First-principles data

Q: What does DFT-LDA give for HgSn2PbTe4 (P2/m)?
A: The enthalpy of formation is -0.23 eV/atom.

Q: What does hybrid DFT (HSE06) give for Rb2Na4Ag2SO3 (Pm)?
A: The enthalpy of formation is -0.94 eV/atom.

Task: estimate the mBEEF result for FeRuO3 (Amm2) (remark: not the ground state; doubtful).
Answer: enthalpy of formation -1.18 eV/atom

Q: What does DFT (r2SCAN) give for Ga3Al5As4P4 (R3m)?
A: The enthalpy of formation is -0.61 eV/atom.

Q: What does DFT (r2SCAN) give for ZnCuNiTi (F-43m)?
A: The enthalpy of formation is -0.28 eV/atom.

Q: What does DFT (PBEsol) give for TiCu4Te2S2 (Fmm2)?
A: The enthalpy of formation is -0.42 eV/atom.

Task: estimate the PET-OMAD-S (machine-learned potential) result for Ti3TaC2N2 (P3m1).
Answer: enthalpy of formation -1.02 eV/atom

Q: What does DFT-LDA give for Hg2CdSSe2 (Cmc21) (remark: doubtful: it includes the strain energy of another functional's geometry)?
A: The enthalpy of formation is -0.32 eV/atom.

Q: What does DFT-LDA give for SnHgRb2Te4 (I-42m)?
A: The enthalpy of formation is -0.56 eV/atom.

Task: estimate the DFT-LDA result for Ir3Cu (Cmmm) (remark: doubtful: it includes the strain energy of another functional's geometry).
Answer: enthalpy of formation 0.18 eV/atom

Q: What does AM05 give for AuCuHgSnS4 (I-4)?
A: The enthalpy of formation is -0.17 eV/atom.

Q: What does PET-OMAD-S (machine-learned potential) give for In3Cu3NbTa (P4mm)?
A: The enthalpy of formation is 0.16 eV/atom.

Q: What does DFT (r2SCAN) give for Ni3CoFe8 (C2/m)?
A: The enthalpy of formation is -0.06 eV/atom.

Q: What does MACE-MPA-0 (machine-learned potential) give for MoVN2 (P-3m1)?
A: The enthalpy of formation is -0.68 eV/atom.

Q: What does hybrid DFT (HSE06) give for CuScMg (P-62m) (remark: doubtful: it includes the strain energy of another functional's geometry)?
A: The enthalpy of formation is -0.15 eV/atom.

Q: What does DFT (r2SCAN) give for InSnRbBr4Cl2 (C2)?
A: The enthalpy of formation is -1.37 eV/atom.

Q: What does BEEF-vdW give for Ag2Pt6B (Fm-3m)?
A: The enthalpy of formation is -0.11 eV/atom.

Q: What does DFT (r2SCAN) give for Nb2Hf2CN3 (P-3m1)?
A: The enthalpy of formation is -1.32 eV/atom.

Task: estimate the HSE06+D3(BJ) result for VZrBr6 (P-31m).
Answer: enthalpy of formation -1.70 eV/atom

Task: estimate the mBEEF result for KFrBrCl (P2/m).
Answer: enthalpy of formation -2.11 eV/atom

Q: What does optB86b-vdW give for LaAl3 (Pm-3m)?
A: The enthalpy of formation is -0.33 eV/atom.
As measured, LaAl3 (P63/mmc) has a formation enthalpy of -176 kJ/mol, or -0.456 eV/atom (powder, direct calorimetry).

Task: estimate the DFT (PBEsol) result for YAlO3 (Pnma).
Answer: enthalpy of formation -3.43 eV/atom
In the lab, YAlO3 (Pnma) shows a formation enthalpy of -1813.4 kJ/mol (perovskite, 298 K).

Q: What does hybrid DFT (HSE06) give for Ag2HgPbS2Se2 (Fmm2) (remark: doubtful: it includes the strain energy of another functional's geometry)?
A: The enthalpy of formation is -0.19 eV/atom.

Task: estimate the PET-OMat-S (machine-learned potential) result for Ag2CaGeS4 (I222).
Answer: enthalpy of formation -0.69 eV/atom

Task: estimate the DFT-LDA result for Bi4O7 (P-1).
Answer: enthalpy of formation -1.46 eV/atom

Task: estimate the DFT (r2SCAN) result for SrBa2NP (P4/mmm).
Answer: enthalpy of formation -0.87 eV/atom

Q: What does PBEsol+D3(BJ) give for LaGeAl3 (I4mm)?
A: The enthalpy of formation is -0.42 eV/atom.

Task: estimate the hybrid DFT (HSE06) result for Mg2SnNa2Te4 (C2/m).
Answer: enthalpy of formation -0.82 eV/atom

Task: estimate the AM05 result for In3CoBa (Pm-3m).
Answer: enthalpy of formation -0.27 eV/atom

Q: What does hybrid DFT (HSE06) give for ZrSi2C3 (Imm2)?
A: The enthalpy of formation is -0.10 eV/atom.

Q: What does DFT (PBEsol) give for BiCdCsBr6 (P312)?
A: The enthalpy of formation is -1.17 eV/atom.

Task: estimate the PET-OMAD-S (machine-learned potential) result for Sn2Zn2HgTe5 (Imm2).
Answer: enthalpy of formation -0.19 eV/atom